* tetragonal intermetallic Hf₂RhZn (P4/mmm): r2SCAN+SOC average volume per atom 17.4 Å³/atom
* tetragonal intermetallic TiCo₂Pt (P4/mmm): PBEsol (remark: doubtful: the cells may be in different spin or electronic states, so their differences needn't come from the stated change) average volume per atom 12.4 Å³/atom
* orthorhombic intermetallic HfIrCu (Cmcm), -1.6% biaxial strain in the (010) plane: vdW-DF3-opt1 average volume per atom 15.6 Å³/atom
* Li2SrSe2 (P-3m1): SCAN+rVV10 average volume per atom 22.9 Å³/atom
* K6Hg3O (C2/m): HSE03 average volume per atom 39.4 Å³/atom
* orthorhombic ordered Si₀.₅Ge₀.₅ (Pmm2): PET-MAD-S 1.6 (machine-learned potential) average volume per atom 21.4 Å³/atom
* tetragonal InPO₄ (I4̄): SG4 average volume per atom 17.8 Å³/atom; vs observed: InPO4 (Cmcm): volume = 11.75 Å³/atom (diffraction)
* reidite (ZrSiO₄), +1.6% biaxial strain in the (001) plane: HSE06 average volume per atom 9.9 Å³/atom; vs observed: unstrained ZrSiO4 (I41/a): volume = 10.09 Å³/atom (diffraction)
* monoclinic intermetallic Cu₅Sn (P2/m): PBEsol (remark: doubtful: it relaxed to a cell whose proportions differ from the given one's by over 8%) average volume per atom 13.0 Å³/atom
* MgSnZn3O5 (Imm2): HISS average volume per atom 12.9 Å³/atom
* wurtzite CdS (P6₃mc): vdW-DF-cx average volume per atom 25.2 Å³/atom; vs observed: volume = 25.12 Å³/atom (diffraction)
* monoclinic ordered In₀.₅Al₀.₅Se (C2/c): r2SCAN+rVV10 average volume per atom 26.2 Å³/atom